{"compound": "Li2PdIn", "space_group": "F-43m, cubic", "system": "ε_[111] = +2.25%, uniaxial", "method": "DFT-PBEsol", "calculated E_g [eV]": 0.00}
{"compound": "NaSbTe2", "space_group": "P3m1, trigonal", "experiment": "NaSbTe2 (alloy, Fm-3m): band gap 0.47 eV", "method": "GW (G₀W₀@PBE)", "calculated lowest direct bandgap [eV]": 0.610}